r²SCAN run on Mg3ZnTe4 (P-43m), (110) surface finished: surface energy γ = 0.4 J/m^2
r²SCAN run on Ni3ReTe8 (P-3m1), (0001) surface finished: surface energy γ = 0.1 J/m^2
r2SCAN+rVV10 run on KLi2SbTe4 (I-42m), (101) surface finished: surface energy γ = 0.3 J/m^2
r2SCAN+rVV10 run on Ge3SbTe5 (P3m1) finished: bulk modulus = 36 GPa
band alignment in G0W0 (on r2SCAN's bands) run on KPb5ScO12 (C2/m), (101) surface finished: IP (G0W0, most stable surface) = 7.57 eV, G0W0 electron affinity = 5.45 eV
r²SCAN run on Ba4Ru3O10 (Cmce) finished: max. atomic moment = 1.08 μ_B, magnetisation μ_0M = 0.00 T, FM stabilisation energy against the most favourable competing order = -25 meV per magnetic atom [lab value: ordered moment = 1 μB (for Ru, roughly, the largest, on the Ru at the trimers' ends)]
r2SCAN+U+rVV10 run on titanyl nitrate (TiO(NO3)2) (Cmc2_1) finished: modulus of elasticity in shear = 10 GPa, Young's modulus of elasticity = 27 GPa
r²SCAN run on YRh2 (Fd-3m), (311) surface (remark: on (311), next to Rh and Y) finished: dissociation barrier of adsorbed N2 (r2SCAN) = 1.32 eV, N2 dissociation TS energy (r2SCAN) = -0.07 eV, r²SCAN co-adsorption energy of adjacent N2 fragments = -1.86 eV
r2SCAN+rVV10 run on In12GeSi12Se35 (Cm) finished: atomic volume = 25 Å3/atom
r²SCAN run on Sc3ZrN3 (I-43m) finished: atomic volume = 13 Å3/atom
r²SCAN run on Ag4Ru6O19 (I23) finished: magnetic moment = 0.0 Bohr magnetons per atom
r²SCAN run on Mn2AlTe4 (Pnma) finished: atomic volume = 29 Å3/atom
GGA-PBEsol run on MoPt3 (C2/m) finished: calculated VBM–CBM gap = 0.0 eV
r²SCAN run on V12O19 (P-1) finished: bulk modulus = 187 GPa
r2SCAN+U run on FeAsO3 (R-3) finished: modulus of elasticity in shear = 22 GPa, Young's modulus of elasticity = 55 GPa
HSE run on Rb2MgO2 (P4_2/mbc) finished: atomic volume = 27 Å3/atom
r²SCAN run on PbGa2O4 (Ama2) finished: bulk modulus = 67 GPa
r²SCAN run on Zr3Co4Si4 (Immm) finished: atomic volume = 14 Å3/atom
HSE run on potassium trivanadate (KV3O8) (P2_1/m) finished: calculated smallest direct band-gap energy E_g,dir = 3.64 eV [lab value: smallest direct gap = 2.23 eV (powder, diffuse reflectance)]
r2SCAN+rVV10 run on BaSrPdTiO6 (F-43m), neutral O vacancy finished: change in net magnetic moment per vacancy = 0.00 μ_B
r2SCAN+rVV10 run on K2CuGaAs2 (P4_2/m) finished: ρ = 3.73 g cm⁻³, formation energy with respect to competing phases = 59 meV atom⁻¹, E_coh = 2.97 eV/atom
r2SCAN+rVV10 run on Zr4Ti2TaMoSe16 (C2/m) (remark: the magnetic order is undecided) finished: max. atomic moment = 1.80 μ_B, magnetisation μ_0M = 0.06 T, FM stabilisation energy against the most favourable competing order = -11 meV per magnetic atom
r²SCAN run on Cs3ZnCl5 (I4/mcm), (101) surface finished: surface energy γ = 0.2 J/m^2
r2SCAN+rVV10 run on ordered In0.25Al0.75Sb (I-42m), (110) surface finished: surface energy γ = 0.7 J/m^2